First-principles data

1. AuLaO3 (100) surface (P21/m), film 11.4 angstroms in thickness: HSEsol calculated E_gap 3.27 eV
2. V2O5 (C2/m), sheet, 1 layer: r2SCAN meta-GGA calculated E_gap 2.38 eV [lab value: bulk V2O5 (orthorhombic layered (Pmmn)): optical gap 2.3 eV (single crystal, 300 K, transmission EELS)]
3. YCo4Sn2Ge4 (I-42m): BEEF-vdW calculated E_gap 0.00 eV
4. RhNbAs2 (001) surface (Pnma), film 12.7 angstroms in thickness: mBEEF calculated E_gap 0.00 eV
5. Au2Nb (001) surface (Cmcm), film 12.0 angstroms in thickness: HSE06 hybrid DFT calculated E_gap 0.00 eV
6. Co3IrAl4 (Pmmm): DFT-LDA calculated E_gap 0.00 eV
7. ordered MoSSe0.5Te0.5 (C2/m), 2D form, thickness 1 layer: TASK calculated E_gap 1.75 eV
8. EuTiO3Cl (C2/m): DFT (PBEsol) calculated E_gap 0.00 eV
9. TaAsTe (001) surface (Immm), film 19.3 angstroms in thickness: MS0 calculated E_gap 0.00 eV
10. Al2B2PSbAs2 (P1): r2SCAN meta-GGA calculated E_gap 0.24 eV
11. RuVBaO6 (11-20) surface (P312), film 7.7 angstroms in thickness: HSE12 (remark: not the ground state) calculated E_gap 2.62 eV
12. Zr2TiN (P63/mmc), (11-20) surface, 7.9 Å film: r²SCAN+D3(BJ) calculated E_gap 0.00 eV